DFT results

LaMoNb3 [No. 129], no spin
functional: DFT (PBE)
energy of formation: 0.08 eV/atom

α-zirconium chloronitride
functional: r2SCAN+D4
volume: 20.0 Å³/atom
lab value: ZrNCl (R-3m): volume 17.29 Å³/atom (diffraction)

S4Tl2Zn3 [No. 21]
functional: HSE06 hybrid DFT
theoretical least direct gap: 2.44 eV
density: 5.78 g/cm³
energy above competing phases: 113 meV/atom

F4H3K [No. 146]
functional: r2SCAN meta-GGA
net moment: 0.00 μB/atom

ClO12Pb5V3 [No. 176]
functional: HSE06 hybrid DFT
theoretical band gap: 3.79 eV
lab value: band gap 2.99 eV (powder, diffuse reflectance)

BAs with 10^18.78 beryllium dopant atoms per cubic centimetre, synthesized at 900 °C with the anion share set to 0.4
functional: r2SCAN
log10 of the holes per cm³: 18.78
supersaturation: -0.345 eV

NaBa2H5 [Cccm]
functional: HSE06 hybrid DFT
theoretical least direct gap: 4.03 eV

monoclinic yttrium(III) oxide [No. 12]
functional: r2SCAN meta-GGA
energy of formation: -3.84 eV/atom
lab value: Y2O3 (Ia-3): formation enthalpy -1905.3 kJ/mol (298 K)

FeO6Sr2Ti [No. 225]
functional: r2SCAN+U
density: 5.31 g/cm³
energy above competing phases: 36 meV/atom
states at Fermi level: 0.13 per eV per atom

InLuSe2 [No. 166], (0001)-oriented surface, another cut
functional: r2SCAN+rVV10
remark: may be polar
surface energy: 0.66 J/m2

C-doped Al44Ga2In2N48 under +2% strain
functional: HSE (32% exact exchange) with Kumagai-Oba charge correction
(+/−) depth: 1.37 eV
correlation energy U: 0.811 eV

AlLa2Si2 [No. 63]
functional: r2SCAN meta-GGA
volume: 24.4 Å³/atom

NiO/MgO/NiO/Ag(100) under 2% compressive strain
functional: r2SCAN
work function: 3.91 eV
ordering energy: 165 meV
work of separation: 0.983 J/m²

lutetium oxide fluoride [No. 166]
functional: r2SCAN meta-GGA
volume: 12.5 Å³/atom

RaRh [No. 194]
functional: r2SCAN meta-GGA
density: 8.49 g/cm³
energy above competing phases: 45 meV/atom
cohesive energy: 3.51 eV/atom
states at Fermi level: 0.51 per eV per atom

HgSnF6 [R-3]
functional: r2SCAN+rVV10
volume: 14.5 Å³/atom